With r2SCAN, we obtain for In3Ga2AsSb4 (R3m) (+0.5% biaxial strain in the (0001) plane) a lattice parameter along the a axis of 4.477 Å, a length of lattice vector c of 54.53 Å, a ρ of 5.505 g/cm3, a mean distance to the closest neighbouring atom of 2.674 Å, a shortest As nearest-neighbour distance of 2.464 Å and a d_max from As to its first coordination shell of 2.709 Å.
Calculations on orthorhombic MgTa₂S₄ (Imm2) (at 8 GPa) with HSE06 yield a lattice parameter along the a axis of 3.255 Å, a b lattice parameter of 13.01 Å, a length of lattice vector c of 5.585 Å, a ρ of 7.225 g/cm3, a mean distance to the closest neighbouring atom of 2.435 Å and a shortest Mg nearest-neighbour distance of 2.488 Å.
With r2SCAN, we obtain for tetragonal ZrNbW₄Cr₂N₄ (I4mm) (+1.2% uniaxial strain along [001]) a lattice parameter along the a axis of 4.302 Å, a length of lattice vector c of 15.37 Å, a ρ of 12.61 g/cm3, a mean distance to the closest neighbouring atom of 2.125 Å, a shortest Cr nearest-neighbour distance of 1.954 Å and a d_max from Cr to its first coordination shell of 1.996 Å.
Calculations on CrB-type scandium monosilicide (+1% biaxial strain in the (100) plane) with r2SCAN yield a lattice parameter along the a axis of 3.975 Å, a b lattice parameter of 10.00 Å, a length of lattice vector c of 3.698 Å, a ρ of 3.300 g/cm3, a mean distance to the closest neighbouring atom of 2.613 Å and a shortest Sc nearest-neighbour distance of 2.779 Å. When ScSi (Cmcm) is measured, a = 3.988, b = 9.882, c = 3.659 Å (powder, experimental cell quoted from ICSD 42946, on the paper's own axes). When unstrained ScSi (CrB type, Cmcm) is measured, the density is 3.36 g/cm³.
With r2SCAN, we obtain for Ni4SiGe3 (Pm) a lattice parameter along the a axis of 5.288 Å, a b lattice parameter of 3.395 Å, a length of lattice vector c of 5.764 Å, a ρ of 7.714 g/cm3, a mean distance to the closest neighbouring atom of 2.310 Å and an interaxial angle β in the conventional cell of 90.02 deg.
With r2SCAN, we obtain for tetragonal LaNiRhSn₂ (P4/nmm) (-3% biaxial strain in the (001) plane) a lattice parameter along the a axis of 4.320 Å, a length of lattice vector c of 10.90 Å, a ρ of 8.787 g/cm3, a mean distance to the closest neighbouring atom of 2.721 Å, a shortest Sn nearest-neighbour distance of 2.547 Å and a d_max from Sn to its first coordination shell of 2.613 Å.
Calculations on monoclinic Y₄GeBiSe₂ (P2/m) with r2SCAN yield a lattice parameter along the a axis of 7.248 Å, a b lattice parameter of 4.209 Å, a length of lattice vector c of 7.356 Å, a ρ of 6.242 g/cm3 and a mean distance to the closest neighbouring atom of 2.935 Å.
Calculations on monoclinic TlRbLi₂TeSe (Pm) (+1.5% biaxial strain in the (001) plane) with PBEsol yield a lattice parameter along the a axis of 7.778 Å, a b lattice parameter of 4.688 Å, a length of lattice vector c of 18.38 Å, a ρ of 5.057 g/cm3, a mean distance to the closest neighbouring atom of 2.885 Å and a shortest Te nearest-neighbour distance of 2.769 Å.